Ca2Au3Ga (Pmm2, No. 25) was studied in r2SCAN+rVV10 (remark: doubtful), where its density of states within about 0.2 eV of the Fermi level equals 0.457 states/eV per atom.

Within BLYP, NiAs-type SnCu (P63/mmc) is found to have a volume of 21 Å³ per atom. In the lab, it shows a volume of 19.33 Å³/atom (diffraction).

Cu2CdPbTe4 (I-42m, No. 121) was studied in AM05, where its density of states within about 0.2 eV of the Fermi level equals 0.255 states/eV per atom.

Within r2SCAN, MgB2GeO6 (R-3, No. 148) is found to have a lowest optical phonon at the zone centre (negative if imaginary) of 273.4 cm⁻¹, a mean lattice thermal conductivity at 300 K of 18.69 W/(m K), a lattice thermal conductivity across the c axis at 300 K of 21.63 W/(m K), a lattice thermal conductivity along the c axis at 300 K of 12.80 W/(m K) and a mean lattice thermal conductivity at 300 K with a single isotope of each element of 19.60 W/(m K).

Within HISS, CoNi3Si8 (Pm-3m, No. 221) is found to have a theoretical band gap of 0.0 eV.

LaCuGe (P-6m2) was studied in r2SCAN, where its volume equals 22 Å³ per atom.

ZnCdGa4O8 (C2/m, No. 12) (+1.2% shear strain between [001] and [010]) was studied in PBEsol, where its energy relative to the unstrained cell equals 0.241 meV/atom and its shear stress equals 0.594 GPa.

CsRbLi2Hg2Se4 (Cmm2, No. 35) (on the lattice of CsRbLi2Hg2Te4) was studied in RS-DDH, where its theoretical smallest direct gap equals 3.588 eV.

Ca2Hf3O8 (C2/m, No. 12) was studied in PBEsol, where its energy of formation equals -3.4 eV per atom.

Pd5AgSi (P4/mmm) was studied in PET-OMat-S (machine-learned potential), where its lowest optical phonon at the zone centre (negative if imaginary) equals 75.40 cm⁻¹.

ScGe2GaSe5 (P3m1, No. 156) was studied in HSE12s, where its theoretical band gap equals 0.0 eV.

Within PBEsol+DMFT, W5TiN6 (P3m1, No. 156) is found to have a largest lasting moment of a d shell in the paramagnet of 0.000 μB, a largest instantaneous moment of a d shell of 1.371 μB and a mass enhancement of the quasiparticles of 1.007.

Ta3Cr (P4/mmm, No. 123) was studied in PBEsol (remark: without LO-TO splitting), where its top optical phonon equals 258 cm⁻¹.

Within PET-OMat-S (machine-learned potential), W3NbMo2Ru3Ni3 (P-1, No. 2) is found to have a shear modulus (Hill average) of 104.2 GPa, a Young's modulus (Hill average) of 275.0 GPa, a highest zone-centre vibration of the computed cell of 252.0 cm⁻¹, an energy of mixing from WMoRuNi and WNbRuNi in the Pmmm structure of -0.777 meV/atom, a Poisson's ratio (Hill average) of 0.319 and a longitudinal speed of sound in a polycrystal of 5.543 km/s.

Within vdW-DF3-opt1, ZrNiCuAl (P-6m2) is found to have a density of states within about 0.2 eV of the Fermi level of 0.630 states/eV per atom.

Within PBEsol, Au7Zn (Fm-3m, No. 225) is found to have a resistivity at 300 K of 7 μΩ cm.

Within HSE12s, orthorhombic VIr (remark: without LO-TO splitting) is found to have a top optical phonon of 409 cm⁻¹.

HfTi2Te6 (P-31m, No. 162) (-3% biaxial strain in the (0001) plane) was studied in HSE06+D3(BJ), where its theoretical band gap equals 0.0 eV.

Within HSE06, MgCdZn2Te2Se2 (C2) is found to have a theoretical band gap of 2.2 eV.

Within LDA, PbGe2Si3N8 (R-3m) is found to have a volume of 10 Å³ per atom.

Within HISS, La2PtTe (R-3m, No. 166) (remark: without LO-TO splitting) is found to have a top optical phonon of 145 cm⁻¹.

RbH2I (Pmmn, No. 59) (on the lattice of CsH2I) was studied in HSE06+D3, where its theoretical smallest direct gap equals 5.268 eV.

HgZnSSe (R3m, No. 160) was studied in HSE06, where its theoretical smallest direct gap equals 0.683 eV.

Within r2SCAN, WMoGa (I4mm, No. 107) is found to have a resistivity times mean free path, ρλ (in the basal plane) of 9.938 10⁻¹⁶ Ω m² and a resistivity times mean free path, ρλ (along c) of 7.736 10⁻¹⁶ Ω m².

Al3As2Sb (I-4m2, No. 119) (at 2 GPa) was studied in r2SCAN, where its lowest optical phonon at the zone centre (negative if imaginary) equals 75.23 cm⁻¹, its mean lattice thermal conductivity at 300 K equals 48.16 W/(m K), its lattice thermal conductivity across the c axis at 300 K equals 54.90 W/(m K) and its mean lattice thermal conductivity at 300 K with a single isotope of each element equals 48.97 W/(m K).

Sr4SSe3 (Cmmm, No. 65) (on the lattice of Ba4SSe3) was studied in PBEsol+D3(BJ), where its theoretical smallest direct gap equals 2.155 eV.

MgZr2In (Fmmm) was studied in PBEsol, where its volume equals 21 Å³ per atom.

CaAg2GaGe (I4mm, No. 107) (on the lattice of SrAg2GaGe) was studied in r2SCAN (remark: without LO-TO splitting), where its top optical phonon equals 216 cm⁻¹.

Within PBEsol, TiNbPt6 (P4/mmm, No. 123) is found to have an energy of formation of -0.7 eV per atom.

Within HSE06, W2NbSi6 (Fmmm, No. 69) is found to have a density of states within about 0.2 eV of the Fermi level of 0.225 states/eV per atom.

Within PBEsol, ScInO3 (Pmn21, No. 31) is found to have a volume of 11 Å³ per atom.

Ni5AuAg2 (Fmm2) was studied in PBEsol, where its density of states within about 0.4 eV of the Fermi level equals 1.524 states/eV per atom, its spin polarisation near the Fermi level equals -45.00 %, its shear modulus (Hill average) equals 51.36 GPa, its Young's modulus (Hill average) equals 140.8 GPa, its highest zone-centre vibration of the computed cell equals 272.4 cm⁻¹ and its largest spin moment on one atom equals 0.446 μB.